First-principles data

InSe (R3m), sheet, 1 layer | GLLB-SC | calculated band gap 2.86 eV; vs measured: InSe (layered, R3m): optical gap = 1.73 eV (few layers, 3 layers, 8 K, photoluminescence)
Cd1 Hg2 S3 (P3m1, No. 156), (112̄0) facet, 4.2 Å film | LDA | electron affinity 4.44 eV
CuAl3 (C2/m), (010) surface, 5.6 Å film | GGA-PBEsol | work function 4.42 eV
CrB₄ (chromium tetraboride) (Immm, No. 71), (110) facet, 9.7 Å film | r²SCAN (remark: doubtful: it includes the strain energy of another functional's geometry) | surface energy 2.45 J/m2
Cs2LiInCl4 (P4mm), Se substituting for Cl (next to 1 Li), 1 in 16 | PBE+D3 | net spin moment of the cell 1 μB | largest spin moment on one atom 0.781 μB
W2Mo2SSe7 (Pm), As substituting for Se (site 5 of 7), 1 in 14 | SevenNet-l3i5+D3(BJ) (machine-learned potential) | substitution energy 0.86 eV
C40 tantalum digermanide, (0001) facet, 9.0 Å film | r²SCAN | work function 4.38 eV
MgSiAs₂ (magnesium silicon arsenide) (P3m1, No. 156), (112̄0) facet, 4.0 Å film | GGA-PBEsol | surface energy 0.35 J/m2